Calculated properties

compound, symmetry, system, method, remark, result, measured
Ba₄CuZn, P4/mmm, "(101)-oriented surface, thickness t = 11.5 Å", PBEsol, -, surface energy 0.47 J/m2, -
Sc₃AlN₄, Pmmm, -, r²SCAN, -, lattice parameter a 3.101 Å; unit cell dimension b 4.442 Å; lattice parameter c 6.199 Å, -
RbSrCl₃, Pnma, "(001)-oriented surface, thickness t = 11.4 Å", PBEsol, -, surface energy 0.26 J/m2, -
CrAl₃, -, "(0001)-oriented slab, roughly 9 Å in thickness, outermost Al sites occupied by Ga", PBEsol, -, average nearest-neighbour interatomic distance 2.641 Å; thickness between the outermost atoms 7.103 Å; distance from a substituted site to the nearest host atom in the film 2.717 Å, -
MgMnBi₂S₄Cl₂, C2/m, "(010)-oriented surface, thickness t = 5.7 Å", r²SCAN, not the ground state, surface energy 0.65 J/m2, -
AgIBr₂, C2/m, "(100)-oriented surface, thickness t = 3.7 Å", HSE06, -, ionization potential 6.23 eV, -
ScTaS₄, P2/m, "freestanding sheet, 3 layers thick", rev-vdW-DF2, -, electron affinity 6.17 eV, -
Au, C2/m, "(100)-oriented surface, thickness t = 8.9 Å", HISS+SOC, -, calculated band gap Eg 0.00 eV, "bulk Au (Fm-3m): band gap 0 eV (a metal, no gap)"
Ba2Sn3O8, C2/m, -, r²SCAN, -, average volume per atom 16.3 Å^3/atom, -
BaPd₃Ge, Imma, "Ga atom occupying a Ge lattice site (GaGe), sublattice concentration 1/6", rev-vdW-DF2, doubtful: it includes the strain energy of another functional's geometry, substitutional energy -0.22 eV, -
Ir₃Rh₃Pt, R3̄, -, PBEsol, without LO-TO splitting, highest-frequency Γ mode without LO–TO splitting 232 cm^-1, -
SrLaCuSe₃, P1̄, "neutral vacant Cu site (VCu), supercell size: 36 atoms", HSE06, -, calculated maximum bandgap in the neighbourhood of the Fermi energy 1.412 eV; calculated electronic gap between occupied and empty levels 0.000 eV, -
IrCo₇, R3̄m, -, PBEsol, -, average volume per atom 11.1 Å^3/atom, -
WMoS₃Se, Cm, "freestanding sheet, 1 monolayer", HSE06+D3(BJ), -, calculated Eg^dir 2.102 eV, -
WMo₄S₄Se₆, -, freestanding sheet, HISS, -, calculated maximum bandgap in the neighbourhood of the Fermi energy 1.978 eV; calculated electronic gap between occupied and empty levels 1.978 eV, -
HfZr₄Zn₅, P4/mmm, -, MACE-MPA-0 (machine-learned potential), -, lowest zone-centre optic mode frequency (negative when imaginary) 57.50 cm^-1, -
BaGe6, P21/m, "neutral Ge vacancy (site 2 of 3), 28-atom cell", rev-vdW-DF2, -, DOS within ~0.4 eV of EF 0.280 states/eV per atom, -
CdZn6O7, C2, "neutral O vacancy (site 3 of 4), 28-atom cell", r²SCAN, -, "avg. 1NN radial relaxation around the defect (+ outward, − inward) -0.185 Å; greatest distance moved by any host atom 0.215 Å", -
D019 Ti3Sn, P63/mmc, -, LDA, -, DOS within ~0.4 eV of EF 1.274 states/eV per atom, -
Li₂FeAlO₄, Pmn2₁, "neutral vacant Li site (VLi), supercell size: 32 atoms", r²SCAN, -, total spin magnetic moment of the cell 19 μ_B; largest atomic spin magnetic moment 3.926 μ_B, -
LaRhAl₁₁, P1̄, "neutral vacant Al site (VAl) (next to 12 Al, 1 La and 1 Rh), 26-atom supercell, referenced to the pure elements", HSE06, doubtful: it includes the strain energy of another functional's geometry, formation energy 0.79 eV, -
Fe2Pt4Ni3, C2/m, "(100) surface, 7.8 Å film", HSE06, -, DOS within ~0.2 eV of EF 0.321 states/eV per atom; spin polarization near EF -16.85 %; largest atomic spin magnetic moment 3.718 μ_B, -
K₂PbCr₂O₈, R3̄m, "neutral Pb-on-Cr antisite (PbCr), supercell size: 26 atoms", PBEsol, -, total spin magnetic moment of the cell 2 μ_B; largest atomic spin magnetic moment 0.372 μ_B, -
CsAgBr₂, P4/nmm, -, PBEsol, -, ΔEf -1.18 eV atom⁻¹, -
Ge10Si5C, Pm, "neutral Ge vacancy (site 6 of 10), 64-atom cell, from the pure elements", OFR2, doubtful: it includes the strain energy of another functional's geometry, formation energy 2.15 eV, -
Ru₆Al₅P, Immm, "(001)-oriented surface, thickness t = 18.8 Å", HSE12s, doubtful: it includes the strain energy of another functional's geometry, surface energy 2.64 J/m2, -
InTe-II, -, "Si atom occupying an In lattice site (SiIn), sublattice concentration 1/16", LDA, doubtful: it includes the strain energy of another functional's geometry, substitutional energy 1.07 eV, -
Cd₂Zn₄S₃Te₃, P3m1, "neutral vacant S site (VS) (next to 4 Zn), supercell size: 48 atoms", LDA, -, calculated electronic gap between occupied and empty levels 0.086 eV, -
Sb₄STe₅, -, "neutral vacant Te site (VTe) (site 5 of 5) in a sheet, supercell size: 20 atoms", rev-vdW-DF2, doubtful, electron affinity 4.54 eV, -
InGaNAs, Pmm2, "neutral vacant As site (VAs), 32-atom supercell, referenced to the pure elements", HSE06, doubtful: it includes the strain energy of another functional's geometry, formation energy -0.11 eV, -
CdSiSbAs, I2₁2₁2₁, -, r²SCAN, -, directional harmonic mean hole mass ⟨1/mh*⟩⁻¹ 0.108 m_0; Hill-averaged shear modulus GH 28.97 GPa; E_Hill 74.54 GPa; Poisson's ratio from the Hill-averaged bulk and shear moduli 0.287; longitudinal acoustic velocity (polycrystalline average) 4.330 km/s; polycrystalline shear wave velocity 2.368 km/s, -
Hf₂WTiC₄, R3m, "(112̄0)-oriented surface, thickness t = 6.3 Å", HSE06, -, DOS within ~0.2 eV of EF 0.256 states/eV per atom, -